Simulation summary

Calculations on Cs₃TbV₂O₈ in P2₁/m with PBE+U yield an a of 8.498 angstrom, a lattice parameter b of 6.186 angstrom, a unit-cell edge length c of 10.69 angstrom and a lattice parameter β (conventional cell) of 90.10 °. Calculations on GeSiO₄ in Fmmm with GGA-PBE yield an a of 5.467 angstrom, a lattice parameter b of 13.00 angstrom, a unit-cell edge length c of 13.60 angstrom, a crystal density of 2.264 g/cm³, a mean nearest-neighbor separation of 1.667 angstrom and a minimum first-shell distance around O of 1.634 angstrom. With GGA-PBE, we obtain for CdHgSe2 in P3m1 an a of 4.413 angstrom, a unit-cell edge length c of 7.202 angstrom, a crystal density of 6.439 g/cm³, a mean nearest-neighbor separation of 2.698 angstrom, a minimum first-shell distance around Hg of 2.708 angstrom and a longest center-to-vertex distance in the Hg coordination polyhedron of 2.717 angstrom. Calculations on yttrium chromite in Pnma ((001) biaxial strain, ε = -1.5%) with GGA-PBEsol (remark: not the ground state) yield an a of 5.442 angstrom, a lattice parameter b of 7.378 angstrom, a unit-cell edge length c of 5.275 angstrom, a crystal density of 5.923 g/cm³, a mean nearest-neighbor separation of 2.011 angstrom and a minimum first-shell distance around O of 1.943 angstrom. Experimentally, YCrO3 (Pnma) has a = 5.522, b = 7.534, c = 5.242 Å (290 K, joint Rietveld refinement of X-ray and neutron powder diffraction, on the paper's own axes). Experimentally, unstrained YCrO3 (Pnma) has a density of 5780 kg/m³. Calculations on AuSn₂Sb₂ in C222 with r²SCAN yield an a of 6.406 angstrom, a lattice parameter b of 12.40 angstrom, a unit-cell edge length c of 6.654 angstrom and a crystal density of 8.518 g/cm³. With GGA-PBEsol, we obtain for Zr₂NbO₆ in Immm an a of 3.562 angstrom, a lattice parameter b of 5.008 angstrom, a unit-cell edge length c of 10.69 angstrom, a crystal density of 6.468 g/cm³ and a mean nearest-neighbor separation of 2.161 angstrom. With GGA-PBE, we obtain for ScAg₂ in I4/mmm an a of 3.566 angstrom, a unit-cell edge length c of 8.977 angstrom, a crystal density of 7.585 g/cm³, a mean nearest-neighbor separation of 2.930 angstrom, a minimum first-shell distance around Ag of 2.930 angstrom and a longest center-to-vertex distance in the Ag coordination polyhedron of 2.997 angstrom. In experiments on it, a = 3.519, c = 8.992 Å (MoSi2 type). Calculations on Hf₄ZrSe₁₀ in P-3m1 with r2SCAN+D3(BJ) yield an a of 3.752 angstrom, a unit-cell edge length c of 30.96 angstrom, a crystal density of 7.015 g/cm³, a mean nearest-neighbor separation of 2.668 angstrom, a minimum first-shell distance around Se of 2.664 angstrom and a longest center-to-vertex distance in the Se coordination polyhedron of 2.682 angstrom. Calculations on MgScSe₂I in I-4m2 (at 4.5 GPa) with r²SCAN yield an a of 4.128 angstrom, a crystal density of 4.337 g/cm³, a mean nearest-neighbor separation of 2.603 angstrom, a minimum first-shell distance around Mg of 2.529 angstrom, a longest center-to-vertex distance in the Mg coordination polyhedron of 2.529 angstrom and a volume change of -8.581 %. Calculations on In₂TeSe in Cm (-1.6% axial strain in the [100] direction) with PBE+D3(BJ) yield an a of 21.33 angstrom, a lattice parameter b of 4.204 angstrom, a unit-cell edge length c of 8.910 angstrom, a crystal density of 5.633 g/cm³, a mean nearest-neighbor separation of 2.722 angstrom and a minimum first-shell distance around In of 2.660 angstrom. Calculations on Co₂Zn₂In₂O₇ in P6₃/mmc with PBE+U yield an a of 3.444 angstrom and a unit-cell edge length c of 33.29 angstrom. With GGA-PBE, we obtain for Cd₄HgZnS₆ in Cm (at 4 GPa) an a of 17.75 angstrom, a lattice parameter b of 4.043 angstrom, a unit-cell edge length c of 8.123 angstrom, a crystal density of 5.317 g/cm³, a mean nearest-neighbor separation of 2.449 angstrom and a minimum first-shell distance around Hg of 2.521 angstrom. With GGA-PBEsol, we obtain for HZO in P-4m2 ((001) biaxial strain, ε = +0.5%) an a of 3.587 angstrom, a unit-cell edge length c of 5.143 angstrom, a crystal density of 8.373 g/cm³, a mean nearest-neighbor separation of 2.072 angstrom, a minimum first-shell distance around Zr of 2.077 angstrom and a longest center-to-vertex distance in the Zr coordination polyhedron of 2.077 angstrom. Calculations on 1T-TaSe2 in P-3m1 with PBE+D3(BJ) yield an a of 3.440 angstrom, a unit-cell edge length c of 6.148 angstrom, a crystal density of 8.931 g/cm³, a mean nearest-neighbor separation of 2.596 angstrom, a minimum first-shell distance around Ta of 2.596 angstrom and a longest center-to-vertex distance in the Ta coordination polyhedron of 2.596 angstrom. Experiment gives TaSe2 (P-3m1) a = 3.477, c = 6.272 Å (1T) and a density of 8.569 g/cm³ (1T). With GGA-PBEsol, we obtain for Pd₆AlBi in P4/mmm (-0.5% axial strain in the [001] direction) an a of 3.974 angstrom, a unit-cell edge length c of 7.846 angstrom, a crystal density of 11.72 g/cm³, a mean nearest-neighbor separation of 2.730 angstrom, a minimum first-shell distance around Bi of 2.810 angstrom and a longest center-to-vertex distance in the Bi coordination polyhedron of 2.884 angstrom. Calculations on Sr₂FeCuO₆ in Fm-3m with GGA-PBEsol yield an a of 7.613 angstrom, a crystal density of 5.881 g/cm³, a mean nearest-neighbor separation of 2.033 angstrom, a minimum first-shell distance around Sr of 2.692 angstrom and a longest center-to-vertex distance in the Sr coordination polyhedron of 2.692 angstrom. With GGA-PBEsol, we obtain for GaAlN₂ in P3m1 ((0001) biaxial strain, ε = -0.5%) an a of 3.130 angstrom, a unit-cell edge length c of 5.109 angstrom, a crystal density of 4.777 g/cm³, a mean nearest-neighbor separation of 1.905 angstrom, a minimum first-shell distance around Al of 1.897 angstrom and a longest center-to-vertex distance in the Al coordination polyhedron of 1.899 angstrom. With PBE+D3(BJ), we obtain for NbPt2S2Te4 in P3m1 (+1% biaxial strain in the (0001) plane) an a of 3.833 angstrom, a unit-cell edge length c of 16.03 angstrom, a crystal density of 8.611 g/cm³, a mean nearest-neighbor separation of 2.613 angstrom, a minimum first-shell distance around S of 2.497 angstrom and a longest center-to-vertex distance in the S coordination polyhedron of 2.540 angstrom. With GGA-PBEsol, we obtain for Sc₂GaAl₂N₅ in Imm2 an a of 3.238 angstrom, a lattice parameter b of 16.55 angstrom, a unit-cell edge length c of 4.506 angstrom, a crystal density of 3.903 g/cm³ and a mean nearest-neighbor separation of 1.945 angstrom. Calculations on NaEuZn₂ in P4/mmm (at 1 GPa) with GGA-PBE yield an a of 3.632 angstrom, a unit-cell edge length c of 7.257 angstrom, a crystal density of 5.304 g/cm³, a mean nearest-neighbor separation of 3.135 angstrom, a minimum first-shell distance around Zn of 3.125 angstrom and a longest center-to-vertex distance in the Zn coordination polyhedron of 3.164 angstrom. With GGA-PBE, we obtain for ZrGa2-type TiAl₂ an a of 3.934 angstrom, a lattice parameter b of 12.15 angstrom, a unit-cell edge length c of 4.006 angstrom, a crystal density of 3.531 g/cm³, a mean nearest-neighbor separation of 2.732 angstrom and a minimum first-shell distance around Ti of 2.732 angstrom. Experiment gives it a = 3.959, b = 12.094, c = 4.032 Å (diffraction, on the paper's own axes). Experiment gives TiAl2 (I41/amd) a density of 3.512 g/cm³ (X-ray density). With GGA-PBE, we obtain for HfMn2Ru9 in R3m an a of 5.465 angstrom and a unit-cell edge length c of 19.52 angstrom. With rev-vdW-DF2, we obtain for SnGe3S2Se2 in Pm (+2.4% uniaxial strain along [010]) an a of 4.246 angstrom, a lattice parameter b of 3.966 angstrom, a unit-cell edge length c of 11.05 angstrom, a crystal density of 4.988 g/cm³, a mean nearest-neighbor separation of 2.517 angstrom and a minimum first-shell distance around Ge of 2.401 angstrom. With GGA-PBE, we obtain for PdNi₂ in P-3m1 an a of 2.641 angstrom, a unit-cell edge length c of 6.261 angstrom, a crystal density of 9.824 g/cm³ and a mean nearest-neighbor separation of 2.513 angstrom. Calculations on PtNiGeSi in Pm ((001) biaxial strain, ε = -1.5%) with GGA-PBE yield an a of 5.397 angstrom, a lattice parameter b of 3.498 angstrom, a unit-cell edge length c of 6.097 angstrom, a crystal density of 10.23 g/cm³, a mean nearest-neighbor separation of 2.379 angstrom and a minimum first-shell distance around Pt of 2.439 angstrom. With GGA-PBE, we obtain for TaNbC₂ in P-6m2 ((11-20) biaxial strain, ε = +1.2%) an a of 3.078 angstrom, a unit-cell edge length c of 5.821 angstrom, a crystal density of 10.46 g/cm³, a mean nearest-neighbor separation of 2.284 angstrom, a minimum first-shell distance around C of 2.282 angstrom and a longest center-to-vertex distance in the C coordination polyhedron of 2.303 angstrom. With r²SCAN, we obtain for In₃Ga₂AlP₆ in Cm an a of 13.37 angstrom, a lattice parameter b of 4.016 angstrom, a unit-cell edge length c of 11.36 angstrom, a crystal density of 4.199 g/cm³, a mean nearest-neighbor separation of 2.409 angstrom and a lattice parameter β (conventional cell) of 115.4 °. With GGA-PBEsol, we obtain for Si5GeN8 in Pm an a of 7.700 angstrom, a lattice parameter b of 2.948 angstrom, a unit-cell edge length c of 7.729 angstrom, a crystal density of 3.545 g/cm³, a mean nearest-neighbor separation of 1.747 angstrom and a lattice parameter β (conventional cell) of 119.8 °. With GGA-PBE, we obtain for MgCdS₂ in R-3m ((0001) biaxial strain, ε = +1.5%) an a of 3.854 angstrom, a unit-cell edge length c of 18.41 angstrom, a crystal density of 4.224 g/cm³, a mean nearest-neighbor separation of 2.680 angstrom, a minimum first-shell distance around Cd of 2.750 angstrom and a longest center-to-vertex distance in the Cd coordination polyhedron of 2.750 angstrom. With GGA-PBE, we obtain for Pb3SeTe2 in P-3m1 (at 2 GPa) an a of 4.491 angstrom, a unit-cell edge length c of 10.99 angstrom, a crystal density of 8.266 g/cm³, a mean nearest-neighbor separation of 3.153 angstrom, a minimum first-shell distance around Pb of 3.087 angstrom and a longest center-to-vertex distance in the Pb coordination polyhedron of 3.222 angstrom. With GGA-PBEsol, we obtain for MnRhNiSn in F-43m (at 15 GPa) an a of 5.963 angstrom, a crystal density of 10.50 g/cm³ and a mean nearest-neighbor separation of 2.582 angstrom. Calculations on Mo₂S₃Te in Imm2 ((010) biaxial strain, ε = +0.75%) with PBE+D3(BJ) yield an a of 3.257 angstrom, a lattice parameter b of 25.33 angstrom, a unit-cell edge length c of 5.607 angstrom, a crystal density of 5.967 g/cm³, a mean nearest-neighbor separation of 2.455 angstrom and a minimum first-shell distance around Te of 2.691 angstrom.